First-principles data

Compound & Space group & Case & observed & Functional & Remark & Calculated band-gap energy [eV] \\
\hline
orthorhombic TaVSi (001) surface & Pnma & film thickness 7.8 Å & - & r2SCAN & - & 0.0 \\
tetragonal Fe$_4$Ni$_5$ (100) surface & I4/mmm & film thickness 7.5 Å & - & HISS & - & 0.0 \\
CrMn2Ni & Fm-3m & (110) surface, 4.0 Å film & - & PBEsol+DMFT & - & 0.0 \\
tetragonal LiUN$_2$ (001) surface & I4$_1$/amd & film thickness 5.5 Å & - & HSE06 & doubtful & 1.7 \\
monoclinic Ta$_3$VFe$_4$P$_4$ & Pm & - & - & MS1 & - & 0.0 \\
monoclinic Sc$_3$GeTe$_2$ (010) surface & C2/c & film thickness 12.0 Å & - & HSE06 & - & 0.0 \\
tetragonal Ba$_4$LaO$_5$ & I4 & - & - & vdW-DF3-opt1 & - & 0.0 \\
CoPt2Cu & R3m & (11-20) surface, 8.0 Å film & - & r²SCAN+rVV10 & - & 0.0 \\
tetragonal NiBi$_4$ (100) surface & P4/nbm & film thickness 9.7 Å & - & optB86b-vdW & - & 0.0 \\
trigonal CsInVCl$_6$ & P312 & - & - & HISS & not the ground state & 3.7 \\
monoclinic ordered Sn$_{0.4}$Ge$_{0.2}$Si$_{0.4}$ (110) surface & C2/m & H-passivated thin film, t = 8.2 Å & - & HSEsol & - & 1.9 \\
orthorhombic Ti$_5$VAg$_8$ & Cmmm & - & - & r2SCAN & not the ground state; doubtful & 0.0 \\
wurtzite cadmium telluride (10-10) surface & P6$_3$mc & film thickness 4.0 Å & CdTe (P63mc): band gap 1.47 eV (film, UV-Vis absorption) & PBE0@PBE & - & 3.2 \\
GeSc2Te4 & I-4 & - & - & HSE06 & - & 0.9 \\
hexagonal NaSrBi (10-10) surface & P-62m & film thickness 14.4 Å & - & HSE06 & - & 0.7 \\
tetragonal Ag$_3$CuAl$_2$ (110) surface & P4mm & film thickness 4.3 Å & - & HSE06 & - & 0.0 \\
Zr3Ti2Zn & - & (110) film, about 9 Å thick, with V for the outermost Ti & - & PBEsol & - & 0.0 \\
hexagonal ZrCu$_2$Ga (10-10) surface & P6$_3$/mmc & film thickness 10.8 Å & - & HSE06 & - & 0.0 \\
monoclinic Sc$_6$GeTe$_5$ (010) surface & C2/m & film thickness 6.1 Å & - & HSE06 & - & 0.0 \\
Ra$_2$TeH$_2$ & - & thin (101)-oriented layer, ca. 8 Å thick, in the ordered crystal's own setting, outermost H sites occupied by Cl & - & PBEsol & - & 2.2 \\
orthorhombic La$_3$Ni$_3$Ge$_2$ (110) surface & Cmcm & film thickness 7.8 Å & - & HSE06 & - & 0.0 \\
monoclinic Hf$_4$TiVN$_4$ & Cm & - & - & BEEF-vdW & - & 0.0 \\
trigonal InSnBi (11-20) surface & P3m1 & film thickness 8.5 Å & - & HSE06 & - & 0.0 \\
orthorhombic HfSn$_2$SiO$_8$ & Immm & - & - & LDA & - & 2.1 \\
monoclinic In$_2$Ga$_2$ZnCuO$_8$ & Pm & - & - & HSE12 & - & 2.5 \\
monoclinic NbCuTe$_2$ (001) surface & P2$_1$/m & film thickness 20.6 Å & - & HSE06 & - & 0.0 \\
rhombohedral Au$_3$Al$_2$ (0001) surface & R-3m & film thickness 10.3 Å & - & LDA & - & 0.0 \\
monoclinic AsPTe$_3$ & C2/m & - & - & rVV10 & doubtful: the gap is so narrow that the bands may be crossed or inverted & 0.0 \\
tetragonal FrLiHgSe$_2$ (100) surface & I-4m2 & film thickness 4.4 Å & - & HSE03 & - & 2.3 \\
hexagonal K$_2$HfH$_6$ & P-62m & - & - & PBEsol & - & 3.7 \\
chalcopyrite lithium aluminum telluride & - & - & - & HISS & - & 3.3 \\
trigonal SrFeO$_6$I (11-20) surface & P312 & film thickness 10.4 Å & - & r2SCAN & not the ground state; doubtful: two programs disagree under PBEsol & 1.4 \\